How well do first-principles methods describe K6ZnS4 (P63mc)?

Lattice constant a. Calculations give 9.79 Å with DFT-r2SCAN and 9.679 Å with DFT-PBEsol. In the lab it is 9.779 Å (powder X-ray diffraction).

Lattice constant c. Calculations give 7.545 Å with DFT-PBEsol and 7.634 Å with DFT-r2SCAN. Measurements give 7.623 Å (powder X-ray diffraction).